Calculated properties

At the r²SCAN+rVV10 level, AsNb<sub>9</sub>O<sub>25</sub> (No. 82) shows a volume of 13.4 A^3/atom.

According to DFT (r2SCAN), Ni<sub>2</sub>CrS<sub>4</sub> (nickel chromium sulfide) (No. 74) has a volume of 15.9 A^3/atom.

Experimentally, Fe2O3 (R-3c) has a volume of 10.09 Å³/atom (diffraction). According to r²SCAN+U, Fe2O3 (Ia-3) has a volume of 10.4 A^3/atom.

At the DFT (r2SCAN) level, FeNiPt<sub>2</sub> intermetallic (No. 123) shows a volume of 13.5 A^3/atom.

At the hybrid DFT (HSE06) level, Cd<sub>2</sub>GeTe<sub>4</sub> (No. 82) shows a volume of 33.8 A^3/atom.

At the r²SCAN+U+rVV10 level, LuWO<sub>4</sub> (lutetium tungsten oxide) (No. 13) shows a volume of 11.7 A^3/atom.

At the DFT (r2SCAN) level, Sc<sub>2</sub>Ta<sub>2</sub>C<sub>3</sub> (scandium tantalum carbide) (No. 166) shows a volume of 13.4 A^3/atom.

Experimentally, SnO2 (P42/mnm) has a volume of 11.92 Å³/atom (diffraction). At the DFT (r2SCAN) level, SnO2 (P3221) shows a volume of 16.7 A^3/atom.

At the r²SCAN+D4 level, BNb<sub>2</sub>S (No. 194) shows a volume of 14.1 A^3/atom.

According to HSE06+D3, GeIn<sub>2</sub>Se<sub>4</sub> (No. 12) has a volume of 23.9 A^3/atom.

At the vdW-DF3-opt2 level, TiNb<sub>2</sub>Te<sub>6</sub> (titanium niobium telluride) (No. 12) shows a volume of 26.1 A^3/atom.

At the r²SCAN+rVV10 level, BaZn<sub>2</sub> intermetallic (No. 74) shows a volume of 25.1 A^3/atom.

At the r²SCANh level, triclinic Pt₇Sn₈TcS₈ (P1) shows a volume of 19.5 A^3/atom.

According to DFT (r2SCAN), La2GaTe (Cmcm) has a volume of 31.6 A^3/atom.

According to DFT (r2SCAN), Ga<sub>2</sub>SnO<sub>4</sub> (gallium tin oxide) (No. 40) has a volume of 14.9 A^3/atom.

At the DFT (r2SCAN) level, Fe<sub>4</sub>Ni intermetallic (No. 166) shows a volume of 11.7 A^3/atom.